Simulation summary

With TM, we obtain for Ag3PS4 [I-42m] a volume of 21.3 Å³/atom. In the lab, Ag3PS4 (Pmn21) shows a volume of 21.32 Å³/atom (diffraction).
Calculations on YNi2Al [No. 123] with PBEsol yield an elastic Debye temperature of 339.9 K.
Calculations on Ti3InN [No. 65] with AM05 yield a density of states within about 0.2 eV of the Fermi level of 0.720 states/eV per atom.
Calculations on TaRhCu4 [No. 216] with PBEsol (remark: without LO-TO splitting) yield a top optical phonon of 401 cm-1.
With HSE06+D3, we obtain for RbTaSI4 [No. 5] a computed band gap of 2.31 eV.
Calculations on 2H-ZnS (under biaxial strain of +2% in the (10-10) plane) with r2SCAN yield a computed smallest direct gap of 2.532 eV. Experiment gives unstrained ZnS (2H, P63mc) a band gap of 3.91 eV (2 K, gap at Gamma).
With RPA@r2SCAN, we obtain for CaVO2 [R-3m] (remark: not the ground state) an energy of formation of -2.55 eV/atom.
Calculations on Nb4PdAg [Cmmm] with rMS-RPBEl yield an energy of formation of -0.10 eV/atom.